## HfAl7 in Fm-3m
PET-OMat-S (machine-learned potential) results
min. optical phonon freq. at Γ (imag. as negative): 106.5 cm⁻¹

## Rb2VF4 in I4/mmm, +1% biaxial strain in the (001) plane, other dimensions held
LC-ωPBE results
magnetic moment: 0.00 μ_B/atom

## ZrCo3B in Pm-3m
HISS results
min. optical phonon freq. at Γ (imag. as negative): 164.4 cm⁻¹

## Sr2GeO4 in P21/m
AM05 results
theoretical lowest direct band-gap energy E_dir: 3.567 eV

## Ga2Si in C2/m
DFT-PBEsol results
formation energy: 0.17 eV per atom

## SrRh2Sn2 in I4/mmm
DFT-r2SCAN results
N(E) within ~0.2 eV of EF: 0.364 states/eV per atom
direction-averaged ωp: 3.886 eV
in-plane Drude plasma frequency: 3.427 eV
Drude plasma energy ħω_p along the c axis: 4.670 eV
(ρλ)_avg over directions: 21.52 10⁻¹⁶ Ω m²
ρ0λ within the basal plane: 23.85 10⁻¹⁶ Ω m²

## CaMo2O4 in I41/amd
DFT-HSE06 results
magnetic moment: 0.00 μ_B/atom

## W2MoS3Se3 in Cm
r2SCAN+D3(BJ) results
remark: doubtful
conduction-band effective mass: 0.60 m0

## TiV3C4 in Pmm2
DFT-r2SCAN results
min. optical phonon freq. at Γ (imag. as negative): 145.6 cm⁻¹

## COTe in R3m
optPBE-vdW results
V/N: 28.6 Å³/atom

## KBiNb2O6 in P4mm
DFT-PBEsol results
remark: without LO-TO splitting
highest-frequency Γ mode without LO–TO splitting: 647 cm⁻¹

## NbZr3C2N2 in Cmmm
DFT-r2SCAN results
N(E) within ~0.2 eV of EF: 0.311 states/eV per atom

## WMoRhAl9 in P312
DFT-r2SCAN results
N(E) within ~0.4 eV of EF: 0.326 states/eV per atom

## Rb3WS4 in I-43m
DFT-PBEsol results
V/N: 30.9 Å³/atom

## TiPtAuLi in I-4m2
DFT-r2SCAN results
min. optical phonon freq. at Γ (imag. as negative): 78.53 cm⁻¹

## NaAlAsH in P63mc
DFT-PBEsol results
elastic constant C33: 41.50 GPa
elastic constant C44: 20.14 GPa
νH: 0.223
vL (polycrystal): 4.997 km/s
transverse acoustic velocity vT in polycrystalline form: 2.982 km/s
θD from elastic constants: 371.6 K

## ordered NaBa0.5Sr0.5Sb in P-4m2
DFT-PBEsol results
formation energy: -0.78 eV per atom

## ordered Al0.5Ga0.5P in P-4m2, 1 + 1 superlattice
OFR2 results
V/N: 20.2 Å³/atom

## ZrNb4VN6 in R3
DFT-PBEsol results
formation energy: -1.37 eV per atom

## CaNi2Si in Pmmn
vdW-DF-cx results
N(E) within ~0.2 eV of EF: 0.446 states/eV per atom

## ordered Si0.5Sn0.5 in Pmna
DFT-HSE06 results
V/N: 26.5 Å³/atom

## AlB2-type HfB2 in P6/mmm, +1.5% uniaxial strain along [11-20]
DFT-PBEsol results
V/N: 9.8 Å³/atom
experiment: unstrained HfB2 (P6/mmm): volume = 9.90 Å³/atom (diffraction)

## Y3IrZn2 in P4/mmm
BLYP results
formation energy: -0.68 eV per atom

## MoPd4 in R-3m
DFT-PBEsol results
remark: without LO-TO splitting
highest-frequency Γ mode without LO–TO splitting: 246 cm⁻¹

## Rh2PdSb in I4/mmm
DFT-PBEsol results
theoretical VBM–CBM gap: 0.00 eV

## Na2NiBr5 in I4mm
DFT-r2SCAN results
remark: doubtful: it relaxed to a cell whose proportions differ from the given one's by over 8%
harmonic average of the effective mass of holes over crystal directions: 1.059 m0
maximum local spin moment: 0.937 μ_B

## HfTiNbN3 in I4mm
DFT (LDA) results
remark: doubtful: it includes the strain energy of another functional's geometry
formation energy: -1.92 eV per atom

## ZrSiGe2O8 in Immm, at 5 GPa
rigid-ion Morse (force field) results
remark: without LO-TO splitting
highest-frequency Γ mode without LO–TO splitting: 1089 cm⁻¹

## Pd9InSb2 in P-3m1
r2SCAN+rVV10 results
V/N: 15.9 Å³/atom

## AgCd2GaSe2S2 in Fmm2
DFT-r2SCAN results
conduction-band effective mass: 0.13 m0

## VHfMoC3 in P-3m1
PET-OMAD-S (machine-learned potential) results
formation energy: -0.47 eV per atom

## TiCoAgCu in P4mm
PET-OMat-S (machine-learned potential) results
V/N: 14.2 Å³/atom